Na5Cd2As3 in #139 | LDA | mean atomic volume 22 Å^3/atom
ordered KBr0.75Cl0.25 in #221 | PBE | ΔH_f -1.9 eV per atom
Li2Ba2PAs in #25 | PBE | minimum optical phonon frequency ω_min at the Γ point (imaginary modes negative) 57.83 cm^-1
rock-salt ZnO in Fm-3m | MACE-MPA-0+D3(BJ) (machine-learned potential) | bulk modulus B 195 GPa [experiment: bulk modulus 202.5 GPa (powder, 300 K, high-pressure X-ray diffraction)]
half-Heusler MgAuSn, ε_[110] = -1.2%, uniaxial | PBE+D3 | D(E) averaged from about 0.2 eV below to about 0.2 eV above E_F 0.330 states/eV per atom | Fermi velocity averaged over the Fermi surface 10.39 10⁵ m/s | strain energy 0.975 meV atom⁻¹ | axial stress under uniaxial loading (tensile positive) -1.072 GPa
Ba2PCl in R-3m, +3% biaxial strain in the (10-10) plane | PBEsol | strain perpendicular to the (10-10) plane -2.182 %
WMoSe3S in #156 | PBEsol | calculated band gap 0.7 eV
A15 Nb3Al in Pm-3n, -0.5% biaxial strain in the (110) plane | PBEsol | mean atomic volume 17 Å^3/atom